Computed values

compound	symmetry	case	theory	remark	result	experiment
monoclinic Cd6 S1 Se5	Cm	substitutional Cl on the Se site (ClSe) (site 2 of 5), dopant: Cl, 10%	optB88-vdW	-	theoretical largest energy gap near the Fermi level 0.426 eV; theoretical highest occupied to lowest unoccupied eigenvalue gap 0.000 eV	-
tetragonal C3 Hf1 Ta2	I4/mmm	substitutional O on the C site (OC) (next to 4 Hf and 2 Ta), 1 out of 15	MACE-MPA-0 (machine-learned potential)	-	substitutional energy -2.85 eV	-
rhombohedral Br3 Cs2 F3 In2	R3m	-	PBEsol0	-	theoretical bandgap 3.92 eV	-
hexagonal titanium (Ti)	P6/mmm	(10$\bar{1}$0) facet, t$_{film}$ = 6.6 Å	DFT (PBE)	-	D(E) averaged from about 0.2 eV below to about 0.2 eV above E$_{F}$ 1.820 states/eV per atom	-
half-Heusler TiPtGe	-	substitutional Al on the Ge site (AlGe), 1 out of 8	DFT (r2SCAN)	doubtful: the moment doesn't fit the electron count, so bands are partly filled on this k-mesh	total magnetization of the cell 0.815 μB; max. atomic spin moment m$_{s}$ 0.236 μB	-
rhombohedral antimony	R$\bar{3}$m	Sn substitutional (SnSb), 1 out of 32	rSCAN	doubtful: it includes the strain energy of another functional's geometry	substitutional energy -0.02 eV	-
monoclinic O6 Pb1 Sr1 Ti1 Zr1	Pm	-	DFT (PBEsol)	doubtful: it includes the strain energy of another functional's geometry	formation energy referenced to the Pmm2 phases of Pb$_{2}$ZrTiO$_{6}$ and Sr$_{2}$ZrTiO$_{6}$ -5.771 meV per atom	-
trigonal ordered Si$_{0.5}$Ge$_{0.25}$Sn$_{0.25}$	P3m1	(11$\bar{2}$0) facet, 4.1-Å-thick slab passivated with hydrogen	DFT (PBE)	-	electron affinity 2.79 eV	-
orthorhombic ruthenium diselenide (RuSe$_{2}$)	Pnnm	(1 0 0) facet, t$_{film}$ = 12.3 Å	hybrid DFT (HSE06)	-	theoretical bandgap 0.00 eV	bulk RuSe2 (Pa-3): band gap 0.76 eV (single crystal, optical absorption)
Sc2InGaN4	R-3m	neutral Sc vacancy, 32-atom cell, from the pure elements	DFT (PBEsol)	-	formation enthalpy 8.98 eV	-
K2GeF6	P-3	-	DFT (PBEsol)	-	theoretical largest energy gap near the Fermi level 5.971 eV; theoretical highest occupied to lowest unoccupied eigenvalue gap 5.971 eV	-
Pt5Rh3	I4/mmm	neutral Pt vacancy (next to 8 Pt and 4 Rh), under -0.5% of biaxial strain in the (001) plane, 32-atom cell	DFT (r2SCAN)	-	D(E) averaged from about 0.4 eV below to about 0.4 eV above E$_{F}$ 1.475 states/eV per atom	-
cubic Al1 N4 Ti3	P$\bar{4}$3m	-	DFT (r2SCAN)	-	D(E) averaged from about 0.4 eV below to about 0.4 eV above E$_{F}$ 0.460 states/eV per atom	-
monoclinic C5 Ta4 Zr1	C2/m	neutral Ta vacancy (VTa) (site 1 of 2), 30 atoms per supercell, pure elements as reference	MACE-MPA-0 (machine-learned potential)	-	formation enthalpy 4.70 eV	-
orthorhombic Ba1 O6 Sr1 Ti1 Zr1	Pmmm	-	DFT (PBE)	-	cell volume per atom 13.9 Å³/atom	-
orthorhombic Al3 As2 Ga1 P2	Fmm2	-	r2SCAN+D3(BJ)	-	theoretical bandgap 1.61 eV	-
3R-MoS2	R3m	sheet, 1 layer	hybrid DFT (HSE06)	doubtful: the step to a band edge, which was taken from another method's bands, may not hold here	theoretical bandgap 2.40 eV	-
PbSnTe2	P4/mmm	(110) surface, 6.4 Å film	DFT (r2SCAN)	-	average nearest-neighbor distance 2.945 angstrom; z$_{max}$ − z$_{min}$ of the slab's atomic positions 3.328 angstrom; shortest interatomic distance d$_{min}$ 2.893 angstrom	-
monoclinic Al4 Ga1 N6 Y1	Cm	substitutional Ge on the Al site (GeAl) (site 2 of 4), 1 out of 8	DFT (LDA)	-	theoretical largest energy gap near the Fermi level 1.956 eV; theoretical highest occupied to lowest unoccupied eigenvalue gap 0.000 eV	-
hexagonal Au1 Ge1 Sc1	P6$_{3}$mc	neutral Sc-on-Ge antisite (ScGe), 36 atoms per supercell, pure elements as reference	DFT (LDA)	doubtful: it includes the strain energy of another functional's geometry	formation enthalpy 1.65 eV	-
orthorhombic C3 Ge1 Si4	Amm2	substitutional P on the Ge site (PGe), 1 out of 4	DFT (PBEsol)	-	D(E) averaged from about 0.4 eV below to about 0.4 eV above E$_{F}$ 0.140 states/eV per atom	-
InAl2N2P	P3m1	C substituting for N (next to 1 Al), 1 in 8	DFT (r2SCAN)	-	cell length a 3.451 angstrom; cell length c 8.853 angstrom; mean nearest-neighbor distance d$_{NN}$ of the dopant site 1.902 angstrom; ΔV$_{atom}$/V$_{atom}$ -0.081 %	-
Al3NPAs	P3m1	(11-20) surface, 5.5 Å film	HSEsol	-	ionization potential 5.75 eV	-
B1 yttrium nitride	-	-	SevenNet-l3i5 (machine-learned potential)	-	cell volume per atom 14.9 Å³/atom	volume 14.50 Å³/atom (diffraction)